First-principles data

Formula & Symmetry & measured & Method & Result \\
\hline
Sn$_{2}$TaO$_{6}$ & C2/c & - & r²SCAN+rVV10 & density 7.63 g/cm³; energy above competing phases 3 meV/atom; cohesive energy 5.97 eV/atom \\
Co3Ge & Cmcm & - & derived from the RPA on the volume (on r²SCAN's orbitals) & density by the RPA 9.18 g/cm³ \\
CaCd$_{7}$Al$_{4}$As$_{4}$S$_{8}$ & R3m & - & r²SCAN+rVV10 & formation energy -0.8 eV/atom \\
TaVI$_{6}$ & Fdd2 & - & DFT (r2SCAN) & volume 41 Å³/atom \\
Cu$_{6}$B$_{12}$O$_{25}$ & P1 & - & r²SCAN+U & shear modulus 105 GPa; Young's modulus 264 GPa \\
Pd6SnGeSb & P-6 & - & DFT (r2SCAN) & energy given off on taking up solid S 0.43 eV per S atom; mass that the first step takes up as S 13.5 % \\
InGaSe & I4/mmm & - & r²SCAN+rVV10 & density 5.98 g/cm³; energy above competing phases 123 meV/atom; cohesive energy 3.12 eV/atom; states at Fermi level 0.20 per eV per atom \\
tungsten silicide & Pnma & WSi2 (I4/mmm): volume = 13.48 Å³/atom (diffraction) & DFT (r2SCAN) & volume 14 Å³/atom \\